Simulation summary

CuSbSn (Pmn21) / PBEsol / mean atomic volume 22.2 Å3/atom
CdMg2S2Se2Zn (Amm2) / r2SCAN / mean atomic volume 24.2 Å3/atom
BrClGe (C2/m) / vdW-DF2 / mean atomic volume 31.4 Å3/atom
Ag3Ga (Pm-3m) / PET-OMAD-S (machine-learned potential) / mean atomic volume 16.3 Å3/atom
As2CsK2Rb3 (P3m1) / PBEsol / mean atomic volume 40.4 Å3/atom
AlKSi (P-6m2) / PET-MAD-S 1.6 (machine-learned potential) / mean atomic volume 27.9 Å3/atom
carbonyl sulfide (R3m) / rVV10 / mean atomic volume 20.2 Å3/atom
AuNiSrZn (R3m) / PBEsol / mean atomic volume 21.0 Å3/atom
AgCaS3Y (C2/m) / PBEsol / mean atomic volume 21.2 Å3/atom
Pt3Ru (Pm-3m) / r2SCAN / mean atomic volume 14.8 Å3/atom
stishovite (silica), uniaxially strained by -3% along [100] / non-SCC DFTB (tight binding) / mean atomic volume 7.4 Å3/atom [observed: unstrained SiO2 (P42/mnm): volume = 7.79 Å³/atom (diffraction)]
AgMg2Sc (F-43m) / r2SCAN / mean atomic volume 20.1 Å3/atom
B2NP (R3m) / r²SCAN-L / mean atomic volume 8.8 Å3/atom
Ag2Au3Cu (C2/m), uniaxially strained by +1.5% along [010] / PET-MAD-S 1.6 (machine-learned potential) / mean atomic volume 16.6 Å3/atom
MgSnO3 (R3c) / rSCAN / mean atomic volume 11.0 Å3/atom
barium metatantalate (P-31m), ε_biax = -1.5% in the (11-20) plane / SevenNet-l3i5 (machine-learned potential) / mean atomic volume 15.8 Å3/atom
S4WZn (P2/c) / r²SCAN+rVV10+SOC / mean atomic volume 20.6 Å3/atom
IrNiPt2Ta2Zn2 (C222), ε_biax = +0.8% in the (001) plane / r2SCAN / mean atomic volume 14.8 Å3/atom
GaBP2 (P3m1), -3% biaxial strain in the (0001) plane / LDA / mean atomic volume 14.5 Å3/atom
Li2InAlSe2S2 (C2) / r2SCAN / mean atomic volume 22.9 Å3/atom
L21 MgNi2Sb / TM / mean atomic volume 14.0 Å3/atom [observed: volume = 13.84 Å³/atom (diffraction)]
Cd2MgS3 (Imm2) / PBEsol / mean atomic volume 24.0 Å3/atom
SrO2 (Immm) / MACE-MPA-0 (machine-learned potential) / mean atomic volume 15.7 Å3/atom [observed: SrO2 (I4/mmm): volume = 13.76 Å³/atom (diffraction)]
Al3NiRu2 (P-3m1), pressure: 5 GPa / HSE06 / mean atomic volume 12.3 Å3/atom
Cu2MnNi (I4/mmm) / SevenNet-0 (machine-learned potential) / mean atomic volume 12.1 Å3/atom
SrCuP (P63/mmc) / optB88-vdW / mean atomic volume 21.0 Å3/atom
AgRbS (P-6m2) / PBEsol / mean atomic volume 26.2 Å3/atom
AuIn (P-1) / r2SCAN / mean atomic volume 21.7 Å3/atom
AgGeHgNaSSe3 (P1), ε_biax = -2% in the (010) plane / PBEsol / mean atomic volume 25.3 Å3/atom
AlGaInSb3 (Pmm2) / r2SCAN / mean atomic volume 31.1 Å3/atom
yttrium fluorosulfide (Pnma) / PET-OMat-S+D3(BJ) (machine-learned potential) / mean atomic volume 18.9 Å3/atom [observed: YSF (P63/mmc): volume = 19.75 Å³/atom (diffraction)]
AlInP2 (P-4m2), pressure: 2 GPa / r2SCAN / mean atomic volume 22.5 Å3/atom